Calculated properties

MoCrO4 [C2/m, #12] / r2SCAN / formation energy: -2.26 eV per atom
Cs2PbF6 [Fm-3m] / r²SCANh / calculated band gap: 5.69 eV
LuLiGe2O6 [P-31c, #163] / r2SCAN / formation energy: -2.43 eV per atom
AuAgCs2Br6 [I4/mmm, #139] / HSEsol / calculated band gap: 1.28 eV
RbTlAu2Br6 [P21/m] / r²SCAN+rVV10 / magnetic moment: 0.00 μB per atom
Cs3Bi2Br9 [Cm] / HSE06 / calculated least direct gap: 3.75 eV; vs observed: Cs3Bi2Br9 (layered vacancy-ordered triple perovskite, P-3m1): optical gap = 2.58 eV (powder, 300 K, diffuse reflectance)
AlAgO2 [Pna2_1, #33] / r²SCAN+rVV10 / volume: 12.6 Å³ per atom; vs observed: volume = 12.73 Å³/atom (diffraction)
TiGeSe3 [Pnma, #62] / r²SCAN+D4 / formation energy: -0.88 eV per atom
BiF3 [Pnma] / HSE06 / calculated least direct gap: 6.73 eV
Cu4SiAs2P6 [P-1, #2] / a learned potential, on a structure that the potential relaxed and DFT didn't / volume by a learned potential, on a structure that it relaxed and DFT didn't: 16.94 Å³ per atom / formation energy by a learned potential, on a structure that it relaxed and DFT didn't: -0.118 eV per atom / energy above rivals by a learned potential, on a structure that it relaxed and DFT didn't: 23 meV per atom
K6Co4O11 [C2/m] / HSE06 / formation energy: -1.26 eV per atom
WMnPb2O6 [Fm-3m, #225] / PBEsol+DMFT at 600 K, paramagnetic / largest instantaneous local moment along one axis by DMFT: 4.80 μB / paramagnet's largest lasting local moment along one axis by DMFT: 4.8 μB / gap of the paramagnet by DMFT: 2.3 eV
Co7Nb2 [Fmmm, #69] / r2SCAN / calculated band gap: 0.00 eV
NbVI6 [P2/m] / r²SCAN+rVV10 / formation energy: -0.59 eV per atom
MoSI [P2_1/m, #11] / r2SCAN / formation energy: -0.55 eV per atom
Cs3PO4 [Cc] / PBE / calculated least direct gap: 3.50 eV
KBaAsO4 [Pnma] / G₀W₀@r²SCAN / least direct gap by G0W0 from r2SCAN: 7.22 eV / excess of the least direct gap over the band gap by G0W0 from r2SCAN: 0.00 eV
Rb2CoO3 [Cmcm] / r2SCAN / formation energy: -1.45 eV per atom
AlCuSc [Cmcm, #63] / PBE / bulk modulus: 98 GPa
CsTl2LaF6 [P-3m1] / HSE06 / volume: 21.9 Å³ per atom
ordered Mg0.75Cd0.25S [Cmmm, #65] / r²SCAN+rVV10 / volume: 18.2 Å³ per atom
V2MgH6 [I4/mmm, #139] / r2SCAN / formation energy: -0.26 eV per atom
FeMg3O4 [P-1, #2] / r²SCAN+U / magnetic moment: 0.00 μB per atom
Co3HfB2 [P6/mmm, #191] / r2SCAN / density: 10.40 g/cm³ / energy above competing phases: 47 meV/atom / cohesive energy: 5.98 eV/atom / states at Fermi level: 0.327 per eV per atom
Bi2Mn [I4/mcm, #140] / PBE / largest atomic moment: 3.51 μB / magnetisation: 0.53 T / size of the spin polarisation at Fermi level: 14 % / lead of parallel spins over the best other order: 64 meV per magnetic atom
YTi3N5 [Cm] / r2SCAN / density: 4.44 g/cm³ / energy above competing phases: 148 meV/atom / cohesive energy: 6.32 eV/atom
Bi2SrLi4 [R-3m, #166] / r2SCAN / magnetic moment: 0.00 μB per atom
Fe3Nb4 [P6/mmm, #191] / r2SCAN / magnetic moment: 0.77 μB per atom
TlBr [P-6m2, #187] / vdW-DF-cx / calculated band gap: 1.94 eV; vs observed: TlBr (CsCl type, Pm-3m): band gap = 2.7 eV (approximate)
LuNiSn [Pnma] / PBE / volume: 19.6 Å³ per atom
VAg2RbS4 [I-42m, #121] / r2SCAN / density: 4.14 g/cm³ / cohesive energy: 3.65 eV/atom
In2MgTe4 [I-4, #82] / r²SCAN+rVV10 / magnetic moment: 0.00 μB per atom